When MnSnO3 (R32) is calculated with PW91 (remark: not the ground state; doubtful), the near-Fermi-level density of states (DOS, window half-width ≈ 0.4 eV) is 0.126 states/eV per atom and the spin polarization near the Fermi level is 67.26 %.

When the (111) surface of L12 PtFe3 (Pm-3m) (8.6 Å film) is calculated with DFT (PBE), the E_vac − EF is 4.82 eV.

We ran DFT-LDA on a sheet of 3R-MoSe2 (R3m) (3 layers) (remark: doubtful) and found that its ionization energy is 5.25 eV.

We ran DFT (PBEsol) on Ag3Pb (Fm-3m) and found that its calculated band gap Eg is 0.00 eV.

When the (100) surface plane of monoclinic aluminum niobate (C2/m) (5.8 Å film) is calculated with vdW-DF-cx, the conduction band minimum below the vacuum level is 3.95 eV.

When wurtzite zinc telluride (P6_3mc) is calculated with DFT (PBE) (remark: doubtful: it includes the strain energy of another functional's geometry), the E_form is -0.56 eV atom⁻¹. Experiment gives ZnTe (F-43m) a formation enthalpy of -119.2 kJ/mol (experimental value from handbooks).

We ran DFT (PBEsol) on ordered Ge0.5Si0.5O2 (C2) and found that its atomic volume is 16.7 Å3/atom.

When PdRuSi4 (R-3m) is calculated with DFT-LDA, the near-Fermi-level density of states (DOS, window half-width ≈ 0.4 eV) is 0.365 states/eV per atom.

When HfZrTaN3 (I4mm) is calculated with DFT (PBEsol), the atomic volume is 11.2 Å3/atom.

When a nanosheet of TaHf3S3Se5 (Pm) (1 layer) is calculated with PBE+D3(BJ), the near-Fermi-level density of states (DOS, window half-width ≈ 0.2 eV) is 0.294 states/eV per atom.

We ran HSE06@PBE on a sheet of BiSb3S3Te3 (Cm) (2 layers) (remark: doubtful: the step to a band edge, which was taken from another method's bands, may not hold here) and found that its ionization energy is 5.93 eV.

When the (110) surface plane of AlRu2Mo (Fm-3m) (4.3 Å film) is calculated with DFT (PBEsol), the near-Fermi-level density of states (DOS, window half-width ≈ 0.2 eV) is 0.630 states/eV per atom.

We ran DFT-LDA on V_C[0] (site 2 of 4) in Sn2Si3C4Ge (Cm) (30-atom cell, from the pure elements) (remark: doubtful: it includes the strain energy of another functional's geometry) and found that its E_form is 0.98 eV.

We ran rev-vdW-DF2 on La2HgPbSi2 (Imm2) (remark: doubtful: it includes the strain energy of another functional's geometry) and found that its E_form is -0.42 eV atom⁻¹.

When S_i[0] in PbYPS (P4/mmm) (32-atom cell, from the pure elements) is calculated with DFT (PBEsol), the E_form is 0.97 eV.

We ran AM05 on the (11-20) surface plane of GaInAsSb (P3m1) (8.6 Å film) (remark: doubtful: it includes the strain energy of another functional's geometry) and found that its E_surf is 0.27 J/m^2.

When Si_Sn[0] (site 2 of 2) in Sn2GeSi3N8 (Pm) (28-atom cell) is calculated with HSEsol, the calculated max. energy gap near EF is 3.558 eV and the calculated energy gap between occupied and unoccupied states is 3.558 eV.

When a sheet of TaSe2 (P63/mmc) (2 layers) is calculated with DFT-LDA, the E_vac − EF is 5.50 eV. Experimentally, TaSe2 (P63/mmc) has a work function of 5.5 eV (film, 4 layers, in-situ ultraviolet photoemission).

We ran optB88-vdW on the (110) surface plane of Au2Sc3CsTe6 (C2/m) (4.0 Å film) and found that its calculated direct gap Eg,dir is 0.785 eV.

We ran DFT-LDA on fcc cobalt and found that its near-Fermi-level density of states (DOS, window half-width ≈ 0.2 eV) is 1.219 states/eV per atom, its mean carrier speed at the Fermi energy is 3.541 10⁵ m/s, its spin polarization near the Fermi level is -66.44 % and its highest spin magnetic moment among all atomic sites is 1.540 μ_B. As measured, Co (cubic close-packed (fcc), nanocrystalline, Fm-3m) has an ordered moment of 1.8 μB (film, 21.6 nm, for Co, 300 K, SQUID magnetometry).

When Rh_V in trirutile VTa2O6 (1 in 4) is calculated with DFT (PBEsol) (remark: not the ground state; doubtful: the moment doesn't fit the electron count, so bands are partly filled on this k-mesh), the calculated energy gap between occupied and unoccupied states is 0.000 eV.

When V_N[0] (next to 1 Al) in ordered In0.875Al0.125N (P-42m) (32-atom cell, from the pure elements) is calculated with PET-OMat-S+D3(BJ) (machine-learned potential), the E_form is 1.73 eV.

When B_C in Si2CGe (P-4m2) (25% B) is calculated with DFT (r2SCAN), the lattice parameter along the a axis is 3.428 angstrom, the c lattice constant is 5.213 angstrom, the average distance from the dopant site to its 4 nearest neighbors is 2.012 angstrom and the change in average atomic volume is 1.615 %.

We ran PET-MAD-S 1.6 (machine-learned potential) on the (010) surface of HfTiO4 (P21/m) (7.7 Å film) and found that its E_surf is 0.66 J/m^2.

When S_N (site 2 of 2) in Al5ScN6 (C2/m) (1 in 18) is calculated with DFT (r2SCAN), the lattice parameter along the a axis is 5.148 angstrom, the lattice constant b is 8.875 angstrom, the c lattice constant is 5.125 angstrom, the average distance from the dopant site to its 6 nearest neighbors is 2.275 angstrom and the change in average atomic volume is 4.255 %.

When Ag_Pb in rock-salt lead telluride (1 in 16) is calculated with DFT (r2SCAN) (remark: doubtful: it includes the strain energy of another functional's geometry), the substitutional energy is 1.55 eV.

When ZrNa4CO6 (C2) is calculated with PET-MAD-S 1.6+D3(BJ) (machine-learned potential), the atomic volume is 13.8 Å3/atom.

When Sc2Sb2SeTe5 (Cm) is calculated with PBE+D3(BJ), the average interlayer spacing is 10.27 angstrom.

We ran SevenNet-l3i5 (machine-learned potential) on Al2ScInO6 (R3) and found that its elastic Debye temperature θD is 654.1 K.

We ran HSE03 on BiMnSbTe4 (R3m) and found that its net magnetization is 0.71 Bohr magnetons per atom.

We ran SevenNet-l3i5 (machine-learned potential) on rock-salt CaSe (Fm-3m) and found that its atomic volume is 26.6 Å3/atom.

We ran PBE+D3(BJ) on the (100) surface plane of AlIn2As3 (Imm2) (6.3 Å film) and found that its ionization energy is 5.03 eV.